DFT results

compound & symmetry & system & experiment & functional & remark & result \\
\hline
ordered W₀.₂₅Mo₀.₇₅Se₂ & P-6m2 & - & - & PBE+D3(BJ) & - & computed maximum gap around the Fermi energy 0.771 eV; computed HOMO-LUMO gap 0.771 eV \\
ordered W₀.₂₅Mo₀.₇₅S₂ & Cm & - & - & HSE06 hybrid DFT & - & computed maximum gap around the Fermi energy 1.470 eV; computed HOMO-LUMO gap 1.470 eV \\
rocksalt AgCl & - & Hg_Ag defect, 12.5% Hg-doped & undoped AgCl (Fm-3m): band gap 3.3 eV (approximate) & r2SCAN meta-GGA & - & computed maximum gap around the Fermi energy 0.252 eV; computed HOMO-LUMO gap 0.000 eV \\
PtSnS₂Se₂ & P3m1 & Te_S defect (next to 3 Pt), substituted fraction x = 1/8 & - & HSE06 hybrid DFT & - & computed maximum gap around the Fermi energy 0.214 eV; computed HOMO-LUMO gap 0.214 eV \\
Sc₂Ge₂Te₅ & P-3m1 & V_Te⁰ defect (next to 3 Ge and 3 Sc), 36-atom simulation cell & - & HSE06 hybrid DFT & - & computed maximum gap around the Fermi energy 0.646 eV; computed HOMO-LUMO gap 0.646 eV \\
GeTi₂VO₈ & Cmm2 & - & - & HSE03 & doubtful & computed maximum gap around the Fermi energy 2.340 eV \\
TiZrBa₂O₆ & Fm-3m & - & TiZrBa2O6 (alloy, Pm-3m): band gap 3.3 eV (diffuse reflectance) & DFT (PBEsol) & - & computed maximum gap around the Fermi energy 2.363 eV; computed HOMO-LUMO gap 2.363 eV \\
LuF3 & P-3m1 & Zr substituting for Lu, under +1.2% of biaxial strain in the (0001) plane, 1 in 9 & - & DFT (PBE) & doubtful & computed maximum gap around the Fermi energy 6.313 eV \\
CrWSe₄ & P-6m2 & - & - & HSE06 hybrid DFT & - & computed maximum gap around the Fermi energy 0.820 eV; computed HOMO-LUMO gap 0.820 eV \\
SiO₂ & I4/mcm & B_Si defect, substituted fraction x = 1/8 & undoped SiO2 (phase not stated): band gap 9.0 eV (300 K) & HSE06@PBE & - & computed maximum gap around the Fermi energy 5.818 eV; computed HOMO-LUMO gap 1.194 eV; net magnetic moment of the simulation cell (spin only) 0.995 μ_B; maximum local spin moment 0.131 μ_B \\
PbSiCTe & - & sheet & - & SCAN & - & computed maximum gap around the Fermi energy 0.700 eV; computed HOMO-LUMO gap 0.700 eV \\
Zr₂SiGeO₈ & I-4 & V_O⁰ defect (next to 1 Si), 24-atom simulation cell & - & DFT (PBE) & - & computed maximum gap around the Fermi energy 2.095 eV; computed HOMO-LUMO gap 2.095 eV \\
ordered Cd₀.₂₅Zn₀.₇₅O & Pm & Sn_Zn defect (site 2 of 3), -1.5% biaxial strain in the (001) plane (indexed on the ordered cell), 1 in 12 & Cd0.25Zn0.75O (alloy, P63mc): band gap 2.46 eV (film, near-band-edge luminescence) & HSE06 hybrid DFT & - & computed maximum gap around the Fermi energy 1.224 eV; computed HOMO-LUMO gap 1.224 eV \\
Mg₂SiO₄ & P-3m1 & N_O defect (site 2 of 2), substituted fraction x = 1/24 & undoped Mg2SiO4 (forsterite, Pnma): band gap 8.8 eV & HSEsol & - & computed maximum gap around the Fermi energy 2.948 eV; computed HOMO-LUMO gap 2.749 eV; net magnetic moment of the simulation cell (spin only) 1 μ_B; maximum local spin moment 0.533 μ_B \\
TiBaO₃ & Pm & V_Ti⁰ defect, 30-atom simulation cell & undoped TiBaO3 (P4mm): band gap 3.25 eV & DFT (PBEsol) & - & computed maximum gap around the Fermi energy 2.401 eV; computed HOMO-LUMO gap 0.000 eV \\
AgAuF4 & Fmmm & Pb substituting for Ag, 1 in 4 & - & DFT (PBEsol) & doubtful: the moment doesn't fit the electron count, so bands are partly filled on this k-mesh & computed maximum gap around the Fermi energy 1.273 eV; computed HOMO-LUMO gap 0.000 eV \\
Be₂Cd₃S₅ & Cm & Se_S defect (site 5 of 5), substituted fraction x = 1/15 & - & HSE06@PBE & - & computed maximum gap around the Fermi energy 2.321 eV; computed HOMO-LUMO gap 2.321 eV \\
Sc5Al2N7 & R-3m & O substituting for N (site 3 of 4), 4.76% O & - & DFT (PBEsol) & - & computed maximum gap around the Fermi energy 0.333 eV; computed HOMO-LUMO gap 0.000 eV \\
Al₃BN₄ & Cmc2₁ & Cuᵢ⁰ defect, 32-atom simulation cell & - & DFT (PBE) & doubtful: the moment doesn't fit the electron count, so bands are partly filled on this k-mesh & computed maximum gap around the Fermi energy 2.292 eV; computed HOMO-LUMO gap 0.000 eV \\
SiGe & R-3m & - & Si0.5Ge0.5 (alloy, amorphous): optical gap 1.45 eV (film, hydrogenated a-Si,Ge:H, about 50 at.% Ge, glow discharge, Tauc plot) & PBE0@PBE & - & computed maximum gap around the Fermi energy 1.551 eV; computed HOMO-LUMO gap 1.551 eV \\
MgMnTe2 & P-4m2 & In substituting for Mg, 1 in 8 & - & HSE06 hybrid DFT & - & computed maximum gap around the Fermi energy 1.550 eV; computed HOMO-LUMO gap 0.338 eV; maximum local spin moment 4.422 μ_B \\
Al₂GaScO₆ & R3 & V_O⁰ defect (site 2 of 2), 40-atom simulation cell & - & HSE06 hybrid DFT & - & computed maximum gap around the Fermi energy 4.258 eV; computed HOMO-LUMO gap 4.258 eV \\
PbFI & - & Bi_Pb defect in a sheet, +1.5% in-plane biaxial strain, 1 in 8 substituted & - & HSE06 hybrid DFT & doubtful & computed maximum gap around the Fermi energy 1.722 eV \\
W₄S₄Se₃Te & Pm & - & - & HSE06 hybrid DFT & - & computed maximum gap around the Fermi energy 1.453 eV; computed HOMO-LUMO gap 1.453 eV \\
W2SSe3 & P3m1 & - & - & HSE06 hybrid DFT & - & computed maximum gap around the Fermi energy 1.358 eV; computed HOMO-LUMO gap 1.358 eV \\
WSSe & P-6m2 & - & WSSe (P3m1): optical gap 1.84 eV (film, 1 layer, photoluminescence band centre) & B3LYP & - & computed maximum gap around the Fermi energy 1.920 eV; computed HOMO-LUMO gap 1.920 eV \\
cubic perovskite TiSrO₃ & - & La_Sr defect, 25% La-doped & undoped TiSrO3 (Pm-3m): band gap 3.2 eV (powder, photoelectrochemical photocurrent spectrum) & DFT (PBE) & - & computed maximum gap around the Fermi energy 2.133 eV; computed HOMO-LUMO gap 0.000 eV \\
Zn₇S₂Se₂Te₃ & P1 & V_Se⁰ defect (site 2 of 2), 28-atom simulation cell & - & DFT (PBEsol) & - & computed maximum gap around the Fermi energy 1.152 eV; computed HOMO-LUMO gap 1.152 eV \\
LaSi₂TaO₈ & I-4m2 & - & - & r2SCAN meta-GGA & - & computed maximum gap around the Fermi energy 3.483 eV; computed HOMO-LUMO gap 3.483 eV \\
ordered Cd₀.₂₅Zn₀.₇₅Te & P3m1 & Cdᵢ⁰ defect, 32-atom simulation cell & - & r2SCAN meta-GGA & - & computed maximum gap around the Fermi energy 0.430 eV; computed HOMO-LUMO gap 0.430 eV \\
MgSiN2 & P3m1 & - & MgSiN2 (Pna21): band gap 5.6 eV (X-ray emission and absorption) & SCAN & - & computed maximum gap around the Fermi energy 1.881 eV; computed HOMO-LUMO gap 1.881 eV \\
ordered Mg₀.₂₅Zn₀.₇₅O & Cm & -2.4% biaxial strain in the (11-20) plane & Mg0.25Zn0.75O (alloy, wurtzite, P63mc): band gap 3.8 eV (film, 300 K, optical absorption) & PBE0 & - & computed maximum gap around the Fermi energy 3.676 eV; computed HOMO-LUMO gap 3.676 eV \\